{"formula": "β-cristobalite SiO2", "sg": "I-42d", "xc": "GGA-PBE", "V/N [Å³/atom]": 16, "expt.": "SiO2 (P3121): volume = 12.58 Å³/atom (diffraction)"}